First-principles data

orthorhombic PbCdSn2Se4 (No. 66) by PET-OMAD-S (machine-learned potential) -> V/N 25.9 Å^3/atom
triclinic Sb2SnTeSe4 (No. 1) by rev-vdW-DF2 -> ΔE_mix vs. P1 Sb2SnSe5 and P1 Sb2SnTe5 4.988 meV per atom
tetragonal LaNiAs2(100) surface (No. 129), 4.0 Å thin film by PBEsol -> DOS within ~0.2 eV of EF 0.560 states/eV per atom
monoclinic Sc2Sb2SeS5 (No. 6) by LDA -> me* 0.78 mₑ
monoclinic InAl4PAs4 (No. 8) by optB86b-vdW (remark: doubtful: it includes the strain energy of another functional's geometry) -> formation enthalpy -0.45 eV/atom
Cs2SrZn2S4 (C2/m) by PET-OMat-S (machine-learned potential) (remark: without LO-TO splitting) -> maximum zone-center phonon frequency (no LO-TO splitting) 304 cm^-1
monoclinic Mg2Zn4S5Se (No. 8), neutral S vacancy (VS) (site 3 of 5), supercell size: 36 atoms by HISS (remark: doubtful: the step to a band edge, which was taken from another method's bands, may not hold here) -> calculated widest band gap in the vicinity of the Fermi level 3.804 eV, calculated gap between the highest occupied and lowest unoccupied levels 3.804 eV
orthorhombic TaMnNi3Rh3 (No. 38) by PBEsol -> DOS within ~0.4 eV of EF 0.988 states/eV per atom, spin polarization ratio near the Fermi energy 15.94 %, maximum local spin moment 3.250 Bohr magnetons, ΔE_mix vs. P4/mmm TaMnRh6 and P4/mmm TaMnNi6 8.132 meV per atom
monoclinic IrBiP(010) surface (No. 14), 9.4 Å thin film by r2SCAN -> calculated band gap Eg 0.00 eV
tetragonal In2Ga3Sb5(100) surface (No. 119), 4.4 Å thin film by r²SCAN+rVV10 (remark: doubtful: it includes the strain energy of another functional's geometry) -> surface energy 0.52 J/m^2
tetragonal Sc6InGa (No. 123), Nb on the Sc site (NbSc) (next to 4 In and 8 Sc), 1 out of 24 by HISS -> DOS within ~0.4 eV of EF 1.016 states/eV per atom
rhombohedral Sb2STe2 (No. 166), Ge on the Sb site (GeSb), 1 out of 14 by HSE06+D3(BJ) -> calculated widest band gap in the vicinity of the Fermi level 0.418 eV, calculated gap between the highest occupied and lowest unoccupied levels 0.000 eV
tetragonal MgAg2SiTe4(100) surface (No. 121), 15.7 Å thin film by HSE06 -> calculated band gap Eg 1.18 eV
tetragonal Pt4Ni(110) surface (No. 87), 4.3 Å thin film by HSE06 -> workfunction 5.09 eV
monoclinic KYGeS4 (No. 4), neutral S vacancy (VS) (site 1 of 4), supercell size: 28 atoms by TPSSh -> calculated widest band gap in the vicinity of the Fermi level 2.836 eV, calculated gap between the highest occupied and lowest unoccupied levels 2.836 eV; vs measured: undoped KYGeS4 (P21): band gap = 3.15 eV
Heusler NbNi2Sn by r2SCAN -> calculated band gap Eg 0.00 eV; vs measured: band gap = 0 eV (Heusler, a metal, no gap)
rhombohedral Cd7S2Te5 (No. 160), neutral Te vacancy (VTe) (site 4 of 5), pure-element reservoirs, 42-atom supercell by MACE-MPA-0 (machine-learned potential) -> defect formation enthalpy ΔHf 2.40 eV
tetragonal Co2ZnAl3(101) surface (No. 123), 10.9 Å thin film by PBEsol+DMFT -> largest screened d-shell local moment in the paramagnetic phase 0.555 Bohr magnetons, largest instantaneous d-shell magnetic moment 1.433 Bohr magnetons, quasiparticle mass enhancement 1/Z 1.601
tetragonal LiYS2 (No. 141) by PBEsol -> calculated direct band gap 1.795 eV
monoclinic HfWS4(100) surface (No. 4), 16.9 Å thin film by PBEsol -> surface energy 0.62 J/m^2
triclinic Mg2Zn3S3O2 (No. 1) by HSE06 -> Hill shear modulus 34.19 GPa, polycrystalline Young's modulus (Hill) 90.89 GPa, ΔE_mix vs. C2 Mg2Zn3O5 and C2 Mg2Zn3S5 33.90 meV per atom, Poisson's ratio from the Hill-averaged bulk and shear moduli 0.329, longitudinal acoustic velocity (polycrystalline average) 6.009 km/s, transverse sound velocity vt of the polycrystalline aggregate 3.031 km/s
tetragonal VCuGa2 (No. 123), neutral Ga vacancy (Vac(Ga)), supercell size: 32 atoms by HISS -> DOS within ~0.4 eV of EF 0.275 states/eV per atom
cubic Hf3VC4 (No. 221), neutral C vacancy (Vac(C)) (next to 6 Hf), pure-element reservoirs, 32-atom supercell by r²SCAN+SOC (remark: doubtful: it includes the strain energy of another functional's geometry) -> defect formation enthalpy ΔHf 2.10 eV
Ca4BiTe2Br (I4/mmm), (100) surface, 12.5 Å film by PBEsol -> conduction band minimum below the vacuum level 2.99 eV